DFT results

With GFN1-xTB (tight binding), we obtain for W3VS8 in Pmm2 (-0.8% uniaxial strain along [100]) a cell volume per atom of 16 Å3/atom.
Calculations on Sn2PbSi in R3m with PET-OMat-S (machine-learned potential) yield an elastic constant C44 of 17.52 GPa, a Hill-averaged Poisson ratio of 0.269, a polycrystalline longitudinal sound velocity of 3.335 km/s, a transverse wave speed c_T in a polycrystalline solid of 1.875 km/s and a Debye temperature from elastic constants of 191.8 K.
Calculations on ordered Cd0.5Zn0.5S0.5Se0.5 in P3m1 (biaxial ε_∥ = -1%, (0001) plane) with DFT-PBE yield an orientationally averaged effective hole mass (harmonic average) of 0.337 m₀.
With DFT-r2SCAN, we obtain for Ba2CoNiSe4 in P4mm (constrained to the Ba2CoNiS4 lattice) a DOS near E_F (about ±0.2 eV) of 0.514 states/eV per atom.
Calculations on PbPtBr6 in R-3m with HSE06@PBE yield a calculated electronic band gap of 2.0 eV.
Calculations on alpha-CsPbBr3 (+1.5% biaxial (001) strain at constant perpendicular cell length) with DFT-PBEsol yield a calculated lowest direct bandgap of 1.329 eV.
Calculations on a sheet of In5GaTe2Se4 (+1.5% biaxial strain in its plane) with LAK (remark: doubtful) yield an electron affinity (EA) of 4.2 eV.
With PET-MAD-S 1.6 (machine-learned potential), we obtain for Ti4AlN3 in P6_3/mmc (+2.4% uniaxial strain parallel to [11-20]) a cell volume per atom of 11 Å3/atom. Experimentally, unstrained Ti4AlN3 (P63/mmc) has a volume of 11.33 Å³/atom (diffraction).
Calculations on ordered Sn0.125Si0.875C in P3m1 (-2% uniaxial strain parallel to [0001]) with DFT-PBEsol yield a ⟨ε_⊥⟩ of 0.240 %.
With DFT (LDA), we obtain for SiO2 in P1 a calculated electronic band gap of 6.7 eV. Experimentally, SiO2 (phase not stated) has a band gap of 8.8 eV.
Calculations on Pd3Au in Pm-3m (constrained to the Cu3Au lattice) with DFT (LDA) yield a lowest q = 0 optical phonon frequency ν_opt (minus sign if imaginary) of 196.9 cm⁻¹.
Calculations on In7NP3As3 in Imm2 (biaxial ε_∥ = +1.5%, (001) plane) with DFT-PBEsol yield a largest As–ligand distance in the first coordination shell of 2.617 Å and an out-of-plane strain normal to (001) of -1.838 %.
Calculations on Sr2Zr2Bi3Cl3 in Amm2 with DFT-PBE yield a ΔE_f of -1.0 eV per atom.
With SevenNet-l3i5 (machine-learned potential), we obtain for CsLiCrO4 in F-43m a polycrystalline longitudinal sound velocity of 3.603 km/s, a transverse wave speed c_T in a polycrystalline solid of 1.754 km/s and a Debye temperature from elastic constants of 214.6 K.
With DFT-PBE, we obtain for Fe3Ni3Si2 in Pmmm (+1% biaxial strain in the (100) plane) a largest Fe–ligand distance in the first coordination shell of 2.588 Å and an out-of-plane strain normal to (100) of -1.510 %.
With DFT (LDA), we obtain for ordered Ga0.75Al0.25N in P3m1 (+1% biaxial (0001) strain at constant perpendicular cell length) a mean nearest-neighbour distance of 1.923 Å, a d_min(Ga–first shell) of 1.936 Å and a largest Ga–ligand distance in the first coordination shell of 1.951 Å.
Calculations on Li2NbSe2 in Fmm2 with rev-vdW-DF2 yield a cell volume per atom of 21 Å3/atom.
With PET-MAD-S 1.6 (machine-learned potential), we obtain for ordered Cs1.5K0.5AgSb in Pm (+3% biaxial (001) strain at constant perpendicular cell length) a ΔE vs. the undeformed cell of 7.048 meV atom⁻¹ and an average in-plane stress (tensile positive) of 0.883 GPa.
Calculations on TaWSSe3 in P3m1 with PBE+D3(BJ) yield a cell volume per atom of 20 Å3/atom.
With PET-OMat-S (machine-learned potential), we obtain for ordered NiSi0.25Ge0.75 in Pm a ΔE_f of -0.3 eV per atom.
With DFT-PBE, we obtain for orthorhombic NiGe in Pnma a DOS near E_F (about ±0.4 eV) of 0.338 states/eV per atom.
With SevenNet-l3i5 (machine-learned potential), we obtain for ordered Mg0.25Zn0.75O in C2/m a ΔE_f of -1.7 eV per atom.
With DFT-PBE, we obtain for W2AuAl5 in P4/mmm (biaxial ε_∥ = +1%, (001) plane) (remark: doubtful) a DOS near E_F (about ±0.2 eV) of 0.201 states/eV per atom.
Calculations on Mg2Sn3O8 in C2/m with DFT-PBEsol yield a calculated electronic band gap of 2.3 eV.
With DFT-PBE, we obtain for Cu2P2O7 in C2 (constrained to the Cu2V2O7 lattice) a calculated lowest direct bandgap of 0.369 eV.
With PET-MAD-S 1.6 (machine-learned potential), we obtain for CaZn2PSb in P3m1 a Voigt–Reuss–Hill shear modulus of 30.88 GPa, an E_Hill of 78.54 GPa, an elastic constant C11 of 110.1 GPa, an elastic constant C12 of 34.39 GPa, an elastic constant C13 of 31.74 GPa and an elastic constant C33 of 100.6 GPa.
Calculations on an isolated sheet of ordered BiInSe0.5Te2.5 with DFT-PBEsol yield an orientationally averaged effective hole mass (harmonic average) of 0.239 m₀.
With PET-OMat-S (machine-learned potential), we obtain for InCrO3 in R3c (biaxial ε_∥ = +2%, (11-20) plane) a cell volume per atom of 12 Å3/atom.
Calculations on ordered Mg0.4Zn0.6Se0.4Te0.6 in R3m with DFT-PBE (remark: without LO-TO splitting) yield a maximum zone-center phonon frequency (no LO-TO splitting) of 307 cm⁻¹.
With DFT-PBE, we obtain for NiAuIn2 in P2/m a DOS near E_F (about ±0.4 eV) of 0.381 states/eV per atom.
With DFT-PBEsol, we obtain for KPt2S3 in R-3m a unit-cell edge length a of 7.075 Å, a unit cell dimension c of 18.95 Å, a D_calc of 6.372 g cm⁻³ and a mean nearest-neighbour distance of 2.487 Å. In experiments on KPt2S3 (R-3m), a = 7.01, c = 19.14 Å (rhombohedral R-3m, hexagonal axes, single crystal, X-ray diffraction). In experiments on KPt2S3 (phase not stated), the density is 6.44 g/cm³ (288 K).
Calculations on HgMg3S2Se2 in Cmm2 with LDA (VWN) (remark: doubtful) yield an orientationally averaged effective hole mass (harmonic average) of 0.392 m₀.